SevenNet-l3i5 (machine-learned potential) run on xenotime YPO4 finished: bulk elastic modulus = 134 GPa [observed: bulk modulus = 132 GPa (zircon, ultrasound)]
PBEsol run on ScBiSb2Te6, neutral bismuth-on-tellurium antisite defect (BiTe) (site 5 of 6) in a sheet, 20-atom supercell (remark: doubtful) finished: vacuum work function = 5.42 eV
PBE run on ThCr2Si2-type BaCo2As2 [I4/mmm], (101) surface, 11.4 Å film finished: density of electronic states g(E) within roughly 0.2 eV on either side of the Fermi level = 0.839 states/eV per atom, largest single-site spin moment (m_max) = 0.000 μB
LDA run on In6TeSe2S3 [Cm], two-dimensional crystal, layer count 1 (remark: doubtful) finished: EA = 4.83 eV
r2SCAN run on TiTaAl4 [Amm2], cadmium-for-aluminum substitution (CdAl) (site 2 of 4), 1 in every 24 substituted finished: density of electronic states g(E) within roughly 0.4 eV on either side of the Fermi level = 0.390 states/eV per atom
PBEsol run on GaTe, sheet finished: length of lattice vector a = 4.053 Å, thickness d from the bottommost to the topmost atom = 4.988 Å
HSE06 run on ZnSe, (110) thin film, ~12 Å thick, outermost Se replaced by S finished: calculated E_gap = 2.66 eV
PBE+D3(BJ) run on AlGaMgS4 [R3m], two-dimensional crystal, 2L (remark: doubtful) finished: vacuum work function = 7.18 eV
rev-vdW-DF2 run on TaMo3S4Se4 [P3m1], As substituting for Se (site 2 of 4), 8.33% As finished: length of lattice vector a = 3.269 Å, c = 25.15 Å, average of the 3 shortest interatomic distances from the doping site = 2.552 Å, lattice volume change on a per-atom basis = -0.534 %
PBE0@PBE run on GeSi5 [P2/m], neutral Si-on-Ge antisite, 24-atom cell finished: calculated largest spacing between adjacent energy levels near the Fermi level = 1.769 eV, calculated energy gap between occupied and unoccupied states = 1.769 eV
r2SCAN run on ZrGeTe4(110) surface [Cmc21], film 11.6 angstroms in thickness finished: ionization energy = 4.87 eV
PW91 run on tetragonal rutile VO2(100) surface, film 6.8 angstroms in thickness finished: magnetic moment = 0.33 μ_B/atom
PBE+D3(BJ) run on PtSeTe [P3m1], two-dimensional crystal, 2L finished: cleavage energy = 0.89 J/m^2
PBEsol run on PdPtBr2Cl2, two-dimensional crystal finished: heat of formation = -0.43 eV per atom
PBEsol run on antiperovskite Sc3SnC finished: density of electronic states g(E) within roughly 0.4 eV on either side of the Fermi level = 0.440 states/eV per atom
LDA run on IrPtGe2 [Pmn21] finished: calculated E_gap = 0.00 eV
r2SCAN run on A15 Mo3Ge finished: density of electronic states g(E) within roughly 0.4 eV on either side of the Fermi level = 0.471 states/eV per atom
PBEsol run on Mg3Li2Au(10-10) surface [P-3m1], film 4.0 angstroms in thickness finished: calculated E_gap = 0.00 eV
PBEsol run on α-YAl3 finished: heat of formation = -0.46 eV per atom [observed: formation enthalpy = -185.6 kJ/mol (Calvet calorimetry)]
PBE+D4 run on ordered GaSe0.5S0.5 [P3m1], neutral sulfur-on-selenium antisite defect (SSe) (site 1 of 2), pure-element reservoirs, 32-atom supercell (remark: doubtful: it includes the strain energy of another functional's geometry) finished: defect formation enthalpy ΔH_f = -0.36 eV
r2SCAN run on delafossite CuInO2(10-10) surface [R-3m], film 6.8 angstroms in thickness (remark: doubtful: it includes the strain energy of another functional's geometry) finished: surface energy γ = 1.52 J/m^2
HSE06@PBE run on InGaSSe [P3m1] finished: calculated E_gap = 1.38 eV
LDA run on MoReS2Te2 [Imm2], bismuth-for-rhenium substitution (BiRe), 1 in every 4 substituted (remark: doubtful: it includes the strain energy of another functional's geometry) finished: substitution energy E_sub = 2.62 eV
PBEsol run on RhPt(11-20) surface [R-3m], film 5.4 angstroms in thickness finished: mean distance to the closest neighbouring atom = 2.601 Å, film thickness (nucleus to nucleus) = 3.946 Å, minimum atomic pair distance r_min = 2.588 Å